Calculated properties

SevenNet-0 (machine-learned potential) gives intermetallic CaAu<sub>2</sub>AgAl<sub>2</sub> (P-3m1, No. 164) a ΔH<sub>f</sub> of -0.55 eV/atom.

WC gives rubidium scandium sulfide (RbScS<sub>2</sub>) (R-3m, No. 166) a ΔH<sub>f</sub> of -1.93 eV/atom.

r²SCAN gives ScRbGeCl6 (P312) a ΔH<sub>f</sub> of -1.89 eV/atom.

r2SCAN+SOC predicts that ZrAuZn2 (Fm-3m) has a ΔH<sub>f</sub> of -0.34 eV/atom.

GGA-PBEsol predicts that Ba2SiSeS4 (Cm) has a ΔH<sub>f</sub> of -1.35 eV/atom.

r2SCAN+rVV10 predicts that SrSnS3 (R-3) has a ΔH<sub>f</sub> of -1.31 eV/atom.

GGA-PBEsol gives intermetallic MgIn<sub>2</sub>Y<sub>3</sub>Zn<sub>3</sub> (Amm2, No. 38) a ΔH<sub>f</sub> of -0.45 eV/atom.

PET-OMat-S (machine-learned potential) predicts that Co4PdNi (P3m1) has a ΔH<sub>f</sub> of 0.05 eV/atom.

BLYP predicts that wolframite-type ScTaO4 (P2/c) (remark: doubtful: it includes the strain energy of another functional's geometry) has a ΔH<sub>f</sub> of -3.39 eV/atom.

r2SCAN+D3(BJ)-ATM predicts that magnesium orthogermanate (Fddd, No. 70) has a ΔH<sub>f</sub> of -2.47 eV/atom.

DFT-LDA gives Pd<sub>3</sub>RuSiGe<sub>3</sub> (Pm, No. 6) (remark: doubtful: it includes the strain energy of another functional's geometry) a ΔH<sub>f</sub> of -0.49 eV/atom.

r²SCAN gives GaIn<sub>4</sub>B<sub>3</sub>Sb<sub>8</sub> (P3m1, No. 156) a ΔH<sub>f</sub> of 0.23 eV/atom.

r2SCAN+SOC gives intermetallic PtAu<sub>8</sub>Ag<sub>6</sub> (R-3, No. 148) (remark: doubtful: it includes the strain energy of another functional's geometry) a ΔH<sub>f</sub> of 0.00 eV/atom.

PET-OMat-S (machine-learned potential) predicts that intermetallic RuCo<sub>2</sub>Ni<sub>2</sub>Al<sub>5</sub> (Amm2, No. 38) has a ΔH<sub>f</sub> of -0.64 eV/atom.

HSE gives Pb<sub>3</sub>SeTe<sub>2</sub> (Pmmn, No. 59) a ΔH<sub>f</sub> of -0.51 eV/atom.

GGA-PBEsol gives iron dinitride (Pnnm, No. 58) a ΔH<sub>f</sub> of -0.04 eV/atom.

GGA-PBEsol predicts that potassium gold arsenide (K<sub>3</sub>Au<sub>3</sub>As<sub>2</sub>) (R-3m, No. 166) has a ΔH<sub>f</sub> of -0.45 eV/atom.

SevenNet-l3i5 (machine-learned potential) gives barium lutetium oxide (Ba<sub>3</sub>Lu<sub>4</sub>O<sub>9</sub>) (R32, No. 155) a ΔH<sub>f</sub> of -3.27 eV/atom.

GGA-PBEsol gives lanthanum scandate (P2<sub>1</sub>/m, No. 11) a ΔH<sub>f</sub> of -3.52 eV/atom.

PET-OMat-S (machine-learned potential) predicts that intermetallic Fe<sub>4</sub>PtNi<sub>3</sub> (R3m, No. 160) has a ΔH<sub>f</sub> of 0.03 eV/atom.

Experiment gives YbAl3 (Pm-3m) a formation enthalpy of -130 kJ/mol (give or take 0.021, by direct calorimetry). r2SCAN+D3(BJ)+SOC predicts that YbAl3 (Pm-3m) (remark: doubtful: it includes the strain energy of another functional's geometry) has a ΔH<sub>f</sub> of -0.42 eV/atom.

GGA-PBEsol gives CuBS<sub>2</sub> (I-42d, No. 122) a ΔH<sub>f</sub> of -0.42 eV/atom.

HSE predicts that intermetallic Ni<sub>4</sub>Al (I4/m, No. 87) (remark: doubtful: it includes the strain energy of another functional's geometry) has a ΔH<sub>f</sub> of -0.22 eV/atom.

HSE06+D3(BJ) gives WMo2ReSe8 (Pm) (remark: doubtful: it includes the strain energy of another functional's geometry) a ΔH<sub>f</sub> of -0.54 eV/atom.

MACE-MPA-0 (machine-learned potential) predicts that a sheet of titanium tin selenide (Ti<sub>2</sub>Sn<sub>3</sub>Se<sub>10</sub>) (C2/m, No. 12) (1 layer) (remark: doubtful: it includes the strain energy of another functional's geometry) has a ΔH<sub>f</sub> of -0.62 eV/atom.

r²SCAN predicts that Ca2Pd2TeSeO12 (C2) has a ΔH<sub>f</sub> of -1.41 eV/atom.

PET-OMat-S (machine-learned potential) gives intermetallic LaY<sub>2</sub>Ag<sub>6</sub>Al<sub>6</sub> (Fmmm, No. 69) a ΔH<sub>f</sub> of -0.32 eV/atom.

SG4 predicts that MgCa<sub>5</sub>TeS<sub>5</sub> (Cm, No. 8) (remark: doubtful: it includes the strain energy of another functional's geometry) has a ΔH<sub>f</sub> of -1.84 eV/atom.

r²SCAN gives BeZnTeS (Cm) a ΔH<sub>f</sub> of -0.72 eV/atom.

GGA-PBEsol gives copper hafnium sulfide (Cu<sub>2</sub>HfS<sub>3</sub>) (P2<sub>1</sub>/m, No. 11) a ΔH<sub>f</sub> of -0.92 eV/atom.

r²SCAN gives NbVO4 (Pmc21) a ΔH<sub>f</sub> of -2.72 eV/atom.

HSE predicts that intermetallic CoCuSn<sub>2</sub> (P-6m2, No. 187) (remark: doubtful: it includes the strain energy of another functional's geometry) has a ΔH<sub>f</sub> of 0.17 eV/atom.